First-principles data

Mg1 O5 Zn4 (Immm) by LC-ωPBE => theoretical largest Eg near the Fermi energy 8.537 eV, theoretical energy separation between the highest filled and lowest empty states 8.537 eV; vs measured: Mg0.2Zn0.8O (wurtzite, P63mc): band gap = 3.58 eV (film, 300 K, UV-Vis transmittance and reflectance)
S4 Ti1 Zr1, Zr-site Hf (Hf_Zr) in a sheet, 1 of 6 replaced by GGA-PBEsol => theoretical largest Eg near the Fermi energy 0.284 eV, theoretical energy separation between the highest filled and lowest empty states 0.284 eV
BaTiO3 (Amm2) by HSE06 => theoretical largest Eg near the Fermi energy 3.589 eV, theoretical energy separation between the highest filled and lowest empty states 3.589 eV; vs measured: BaTiO3 (P4mm): band gap = 3.3 eV (n-type)
8H-silicon carbide by HSE03 => theoretical largest Eg near the Fermi energy 2.457 eV, theoretical energy separation between the highest filled and lowest empty states 2.457 eV; vs measured: band gap = 2.8 eV (8-layer polytype, optical)
Fr2MoOCl5 (I4mm) by DD-r2SCANH => theoretical largest Eg near the Fermi energy 4.864 eV, theoretical energy separation between the highest filled and lowest empty states 4.864 eV, largest local magnetic moment (spin contribution) 0.533 μ_B
Mg3BN3 (P63/mmc), Au substituting for B, 1 in 6 by DD-RSH-CAM => theoretical largest Eg near the Fermi energy 1.744 eV, theoretical energy separation between the highest filled and lowest empty states 1.689 eV, total spin moment per cell 2 μ_B, largest local magnetic moment (spin contribution) 0.562 μ_B
Mo3 S9 Se1 W2, S-site N (N_S) (site 8 of 9) in a sheet, N doping level: 5.56% by HSE06 => theoretical largest Eg near the Fermi energy 1.122 eV, theoretical energy separation between the highest filled and lowest empty states 0.000 eV
InNbO3, neutral Nb vacancy in a sheet, 30-atom cell by HSE06 => theoretical largest Eg near the Fermi energy 1.929 eV, theoretical energy separation between the highest filled and lowest empty states 1.929 eV, total spin moment per cell 1 μ_B
La1 O8 Si2 Ta1 (I-4), O-site N (N_O) (site 2 of 2), 1 of 32 replaced by HSE06 (remark: doubtful: the cells may differ in a second way, such as a distortion that only some of them made, so their differences needn't come from the stated change) => theoretical largest Eg near the Fermi energy 2.752 eV, theoretical energy separation between the highest filled and lowest empty states 2.752 eV
sillimanite (Al2SiO5) by RS-DDH => theoretical largest Eg near the Fermi energy 8.915 eV, theoretical energy separation between the highest filled and lowest empty states 8.915 eV; vs measured: band gap = 9.1 eV (single crystal, XPS valence edge plus core-level electron energy loss onset)
FeBi2F8 (C2/m) by HSE06 (remark: doubtful) => theoretical largest Eg near the Fermi energy 2.905 eV
Ga2 Ge1 Na2 S6 (Fdd2) by r²SCAN => theoretical largest Eg near the Fermi energy 3.246 eV, theoretical energy separation between the highest filled and lowest empty states 3.246 eV; vs measured: band gap = 3.1 eV (orthorhombic)
CaMn2NAs (Cmcm) by HSE06 => theoretical largest Eg near the Fermi energy 1.466 eV, theoretical energy separation between the highest filled and lowest empty states 1.466 eV, largest local magnetic moment (spin contribution) 3.613 μ_B
Al2 As4 Ba2 Ca1 (P-1), Al-site Hg (Hg_Al), 1 of 8 replaced by r²SCAN => theoretical largest Eg near the Fermi energy 0.478 eV, theoretical energy separation between the highest filled and lowest empty states 0.000 eV
AcHBrI (R3m), S substituting for Br, 1 in 7 by rev-vdW-DF2 => theoretical largest Eg near the Fermi energy 3.497 eV, theoretical energy separation between the highest filled and lowest empty states 0.088 eV
BaV2O6 (C2/m), N substituting for O (site 2 of 3), 1 in 36 by CAM-B3LYP (remark: doubtful) => theoretical largest Eg near the Fermi energy 5.892 eV